Calculated properties

Mg32Pt16CuSn15 (Fmm2, #42)
functional: r2SCAN meta-GGA
volume: 19.4 Å³ per atom

Cs2BaP2O7 (P2_1/c, #14)
functional: r2SCAN+rVV10
volume: 18.3 Å³ per atom
measured: volume = 18.54 Å³/atom (296 K, diffraction)

CdIn4As4Se (R3m, #160)
functional: r2SCAN+rVV10
volume: 28.2 Å³ per atom

K2Zn3Te4 (Ibam)
functional: r2SCAN+rVV10
volume: 30.9 Å³ per atom

Rb2HgTe2 (Ibam, #72)
functional: optB86b-vdW
volume: 41.2 Å³ per atom

HgThN (P2_1/m, #11)
functional: r2SCAN meta-GGA
volume: 22.2 Å³ per atom

Ho2Ge2O7 pyrochlore
functional: r2SCAN meta-GGA
volume: 10.9 Å³ per atom

Hf2CH2 (P-3m1, #164)
functional: r2SCAN meta-GGA
volume: 10.2 Å³ per atom

Ca3Ir4Ge4 (I-43m, #217)
functional: r2SCAN meta-GGA
volume: 19.8 Å³ per atom

Ti24Ga8C16O (P3m1, #156), no spin
functional: r2SCAN meta-GGA
volume: 12.4 Å³ per atom

Ag3PSe4 (Pmn2_1, #31)
functional: r2SCAN+rVV10
volume: 23.8 Å³ per atom

Co (Im-3m, #229)
functional: r2SCAN meta-GGA
volume: 10.9 Å³ per atom
measured: Co (Fm-3m): volume = 11.17 Å³/atom (diffraction)

CaHf3N4 (P6_3/mmc, #194)
functional: r2SCAN meta-GGA
volume: 12.2 Å³ per atom

Ca2MgAsN (P2_1/m, #11)
functional: r2SCAN meta-GGA
volume: 20.1 Å³ per atom

HfSiO4 (I41/amd)
functional: r2SCAN+rVV10
volume: 10.7 Å³ per atom
measured: volume = 10.73 Å³/atom (diffraction)

Pd4CuGa (C2/m, #12)
functional: r2SCAN meta-GGA
volume: 14.1 Å³ per atom

tetragonal KCrF3
functional: r2SCAN+U
volume: 14.7 Å³ per atom
measured: volume = 14.69 Å³/atom (diffraction)

PbGa2O4 (Ama2)
functional: r2SCAN meta-GGA
volume: 15.2 Å³ per atom
measured: volume = 15.07 Å³/atom (diffraction)

BaMg2Si2O7 (Cmcm)
functional: r2SCAN+rVV10
volume: 13.9 Å³ per atom
measured: BaMg2Si2O7 (C2/c): volume = 13.19 Å³/atom (diffraction)

Th2AuZn3 (Fmmm, #69)
functional: r2SCAN meta-GGA
volume: 21.7 Å³ per atom

WGeAs (C2/m, #12)
functional: DFT-LDA
volume: 16.3 Å³ per atom

InAsSe3 (R3m, #160)
functional: HSE06+D3
volume: 22.8 Å³ per atom

Na2ZnSiO4 (Pc)
functional: r2SCAN meta-GGA
volume: 12.5 Å³ per atom
measured: volume = 12.51 Å³/atom (diffraction)

BeGa2S4 (I-4)
functional: GGA-PBEsol
volume: 18.7 Å³ per atom